Computed values

Task: estimate the PBE result for GaCuSi in F-43m.
Answer: elastic tensor component C44 16.73 GPa, ν_H 0.425, aggregate compressional wave velocity V_P 4.385 km/s, isotropic aggregate V_S 1.588 km/s and Θ_D (elastic) 210.6 K

Q: What does PBEsol give for Ca3AsPO8 in R3m (uniaxial strain ε = +2% along [11-20])?
A: The atomic volume is 12.1 Å3/atom.

Task: estimate the PBEsol result for Ga2Al2N3Sb in Pm (-1.5% biaxial strain in the (001) plane).
Answer: near-Fermi-level density of states (DOS, window half-width ≈ 0.2 eV) 0.094 states/eV per atom, strain energy E_s 5.326 meV atom⁻¹ and average in-plane stress (tensile positive) -3.944 GPa

Task: estimate the LDA result for cotunnite (PbCl2) in Pnma (+0.75% biaxial strain in the (010) plane) (remark: doubtful).
Answer: electron effective mass 0.85 m_0

Q: What does PBEsol give for HgCdPBr in Pmm2 (at 6 GPa)?
A: The m_h* (harmonic average over directions) is 0.707 m_0.

Q: What does LDA give for Si5Ge2Sn3 in R3m?
A: The atomic volume is 23.5 Å3/atom.

Q: What does WC give for an isolated sheet of ZrHfTe2Se2 (strained +0.8% along both in-plane axes) (remark: doubtful)?
A: The E_vac − E_F is 4.94 eV.

Q: What does r²SCAN+D3(BJ) give for Mg3BiPAs2 in P-6m2 (remark: doubtful: the gap is so narrow that the bands may be crossed or inverted)?
A: The theoretical smallest direct gap is 0.391 eV.

Task: estimate the WC result for TiSiO4 in F-43m.
Answer: electron effective mass 3.63 m_0

Task: estimate the PBE+D4 result for In3As2Sb in I-4m2.
Answer: atomic volume 30.8 Å3/atom

Task: estimate the LDA result for Mo2Ti2C3Si in P6_3/mmc (remark: doubtful: it includes the strain energy of another functional's geometry).
Answer: ΔH_f -0.45 eV atom⁻¹

Task: estimate the PBE+D3(BJ) result for BiSbBr in Cm (remark: doubtful: the gap is so narrow that the bands may be crossed or inverted).
Answer: theoretical smallest direct gap 0.501 eV

Q: What does PET-OMat-S (machine-learned potential) give for GaIn2AsSb2 in Imm2 (+2.4% (010) biaxial strain)?
A: The lowest zone-centre optic mode frequency (negative when imaginary) is 43.82 cm-1.

Experimentally, Gd2O3 (Ia-3) has a volume of 15.80 Å³/atom (293 K, diffraction).
Q: What does LDA give for A-Gd2O3?
A: The atomic volume is 13.5 Å3/atom.

Q: What does MEAM (force field) give for CoFe2Mn in R-3m (uniaxial strain ε = -1% along [11-20])?
A: The atomic volume is 11.7 Å3/atom.

Q: What does PBEsol give for ZnCdMgO3 in Cm?
A: The theoretical electronic band gap is 0.80 eV.